Q: What does PET-MAD-S 1.6 (machine-learned potential) give for S (P3₁21) (remark: doubtful: it relaxed to a cell whose proportions differ from the given one's by over 8%)?
A: The single-crystal elastic constant C44 is 4.04 GPa and the Poisson's ratio (Hill) is 0.297.
In experiments on S (amorphous, glassy), the Poisson's ratio is 0.379 (273 K).

Task: estimate the DFT-PBE result for Ru (Fm-3m).
Answer: single-crystal elastic constant C44 241.5 GPa, Poisson's ratio (Hill) 0.252, polycrystalline longitudinal sound velocity 6.735 km s⁻¹, S-wave velocity of the polycrystalline material 3.880 km s⁻¹ and Debye temperature ΘD from the average sound velocity 534.6 K
Experimentally, Ru (P63/mmc) has a longitudinal speed of sound of 6728 m/s (polycrystal, 293 K) and a transverse speed of sound of 3.93 km/s (single crystal, 295 K). Experimentally, Ru (hcp, P63/mmc) has a Poisson's ratio of 0.25 (298 K, annealed). Experimentally, Ru (hexagonal, P63/mmc) has a Debye temperature of 600 K.

Q: What does PET-OMat-S (machine-learned potential) give for NbW₆ (Fmmm) (-0.5% strain applied along the [001] axis)?
A: The cell volume per atom is 16.4 A^3/atom.

Q: What does DFT-PBEsol give for Ga₃AlP₃As (Cm) ((010)-plane biaxial strain: -1.5%)?
A: The longest Al–neighbour distance in the first coordination sphere is 2.423 Å and the ε⊥ (normal to the (010) plane) is 0.920 %.

Task: estimate the DFT-PBEsol result for InGaAs2 (P3m1).
Answer: wavenumber of the lowest-lying optical phonon at the Brillouin zone centre (negative if imaginary) 35.25 1/cm

Task: estimate the DFT-PBE result for Ti₃Co₃Ge₂Si (P-62m) ((0001)-plane biaxial strain: +1%).
Answer: near-EF spin polarization 11.77 %, largest local magnetic moment (spin contribution) 0.308 μ_B, energy difference ΔE with respect to the unstrained lattice 1.135 meV/atom and average in-plane stress (tensile positive) 1.696 GPa

Q: What does PBE+D3(BJ) give for TaVO₅ (P2₁/m)?
A: The unit-cell edge length a is 6.476 Å, the lattice constant b is 3.754 Å, the c-axis length is 6.998 Å, the crystallographic density Dx is 6.089 g/cm³, the lattice angle β of the conventional cell is 90.45 ° and the shortest bond length from O to its first coordination sphere is 1.583 Å.

Task: estimate the DFT-PBEsol result for an isolated sheet of RuNiI₆.
Answer: net spin moment 0.00 μB per atom

Q: What does DFT (LDA) give for Ge₂Sb₂S₅ (P-3m1)?
A: The formation enthalpy is -0.35 eV per atom.

Q: What does RPBE give for cubic Ag₂O (Pn-3m)?
A: The B0 is 57 GPa.

Q: What does PET-MAD-S 1.6+D3(BJ) (machine-learned potential) give for ScBi₂SbTe₆ (R3m)?
A: The B0 is 31 GPa.

Task: estimate the MACE-MPA-0 (machine-learned potential) result for Ca₂TiTaO₆ (I4/m) (remark: without LO-TO splitting).
Answer: top zone-centre optical mode 722 1/cm